Computed values

Formula; Symmetry; System; Functional; Remark; Result; expt.
Mn2Fe2Ni; I4mm; +0.5% uniaxial strain along [001]; r2SCAN meta-GGA; -; atomic volume 13.0 Å³/atom; -
Cs2PdTe2; Immm; -; DD-r2SCANH; -; calculated lowest direct bandgap 2.329 eV; -
HfAu2Rb2S4; C222; -; AM05; doubtful: it includes the strain energy of another functional's geometry; formation enthalpy -0.92 eV atom⁻¹; -
Rh2As2SeS; P21; -; HSE06 hybrid DFT; -; "average distance between S and its 4 nearest neighbours 2.402 Å; average distance between Se and its 4 nearest neighbours 2.448 Å"; -
PdIrGeSi; Cmmm; -; HSE06 hybrid DFT; -; N(E) within ~0.2 eV of EF 0.267 states/eV per atom; -
BeCN2; I-4m2; -; DFT-LDA; without LO-TO splitting; highest optical phonon frequency at Γ 2163 cm⁻¹; -
WC-type WN; -; under +1.5% shear between [0001] and [1-100]; mBEEF; -; "N(E) within ~0.2 eV of EF 0.479 states/eV per atom; mean carrier speed at the Fermi energy 7.497 10⁵ m/s; energy difference ΔE with respect to the unstrained lattice 0.932 meV atom⁻¹; shear stress σs 1.881 GPa"; -
AgCd2Y3; P4/mmm; -; r2SCAN meta-GGA; -; "N(E) within ~0.2 eV of EF 0.737 states/eV per atom; polarization-averaged intraband plasma energy 4.014 eV; intraband plasma frequency ωp (E ∥ ab) 4.156 eV; c-axis Drude plasma frequency 3.715 eV; mean ρ0 × λ over crystal directions 14.58 10⁻¹⁶ Ω m²; in-plane ρ0 × λ (⊥ c) 13.64 10⁻¹⁶ Ω m²"; -
HgAg2SiS4; I-42m; -; HSE06 hybrid DFT; -; calculated energy band gap 1.56 eV; -
chalcopyrite SnZnP2; I-42d; -; PBEsol0; -; calculated lowest direct bandgap 2.229 eV; band gap = 1.45 eV (298 K)
Mn6Ta3Zr2Hf; Cmmm; -; r2SCAN meta-GGA; -; average distance between Zr and its 8 nearest neighbours 2.740 Å; -
SnMgCa; P4/nmm; -; r2SCAN meta-GGA; -; "a-axis lattice constant 4.625 Å; c-axis length 7.705 Å; density ρ 3.689 g/cc; average nearest-neighbor distance 3.053 Å"; -
SrSnN2; I-42d; -; HSE06 hybrid DFT; -; softest optical mode frequency at q = 0 (negative if unstable) 109.6 cm⁻¹; -
ZnMg2O3; I4/mmm; -; PET-MAD-S 1.6 (machine-learned potential); -; atomic volume 9.4 Å³/atom; -
BeS; P-3m1; -; rev-vdW-DF2; -; calculated energy band gap 3.51 eV; BeS (F-43m): band gap = 5.5 eV
MgB2GeN4; I-42m; -2.4% [100] uniaxial strain; r2SCAN meta-GGA; -; "softest optical mode frequency at q = 0 (negative if unstable) 323.9 cm⁻¹; average high-frequency dielectric constant 5.038; mean long-wavelength refractive index 2.245"; -
Y2C3N6; C2/m; (001) biaxial strain, ε = -1.5%; DFT (PBEsol); -; atomic volume 12.2 Å³/atom; -
AlNi2Pd; P4/mmm; -1.5% [001] uniaxial strain; EAM (force field); -; "energy difference ΔE with respect to the unstrained lattice 0.396 meV atom⁻¹; σ_uniaxial (tensile > 0) -0.604 GPa"; -
Sr2ScWS3O3; Cm; -; PET-OMAD-S (machine-learned potential); without LO-TO splitting; highest optical phonon frequency at Γ 725 cm⁻¹; -
GaInTe; P3m1; -; HSE06 hybrid DFT; -; "elastic constant C13 24.36 GPa; elastic constant C33 39.07 GPa; elastic constant C44 26.82 GPa; Voigt-Reuss-Hill Poisson ratio ν_VRH 0.232; speed of sound (longitudinal, polycrystalline) 2.839 km s⁻¹; polycrystalline transverse sound velocity 1.678 km s⁻¹"; -
Ti4NbCo3; P4/mmm; -; DFT (PBEsol); -; compression modulus 149 GPa; -
Ba4CuAuO4Cl2; C2/m; -; DFT (PBEsol); -; atomic volume 24.7 Å³/atom; -
stannite ZnCu2GeSe4; I-42m; -2.4% [100] uniaxial strain; PET-MAD-S 1.6 (machine-learned potential); -; atomic volume 21.7 Å³/atom; unstrained ZnCu2GeSe4 (I-42m): volume = 21.73 Å³/atom (diffraction)
Zn5S4Te; P3m1; -; HSE12s; -; calculated energy band gap 1.15 eV; -
HfNb2TiC4; P2/m; -; r2SCAN meta-GGA; -; formation enthalpy -0.90 eV atom⁻¹; -
Al3IrCa3Si2; P-62m; -; DFT (PBEsol); without LO-TO splitting; highest optical phonon frequency at Γ 348 cm⁻¹; -
AuAl; P-6m2; superlattice period 3 + 3; MS2; -; N(E) within ~0.4 eV of EF 0.331 states/eV per atom; -
Na2PbHgCl6; R3; +0.75% uniaxial strain along [1-100]; DFT (PBEsol); without LO-TO splitting; highest optical phonon frequency at Γ 238 cm⁻¹; -
Sn3CSi6; Cm; -; DFT (PBEsol); -; "N(E) within ~0.4 eV of EF 0.085 states/eV per atom; modulus of rigidity (Hill average) 49.72 GPa; E_Hill 124.1 GPa; highest Gamma-point phonon wavenumber of the calculated cell 705.5 cm⁻¹; Voigt-Reuss-Hill Poisson ratio ν_VRH 0.248; calculated Vickers hardness (empirical relation) 7.507 GPa"; -
MoTiZr2N4; I4/mmm; -; r2SCAN meta-GGA; -; formation enthalpy -1.51 eV atom⁻¹; -
GaAl3As2Bi2; P3m1; -; HSE03; -; calculated energy band gap 0.00 eV; -
otavite (CdCO3); R-3c; at 6 GPa; r2SCAN meta-GGA; -; "modulus of rigidity (Hill average) 38.89 GPa; E_Hill 106.4 GPa; elastic constant C11 239.1 GPa; elastic constant C12 135.1 GPa; elastic constant C13 111.2 GPa"; -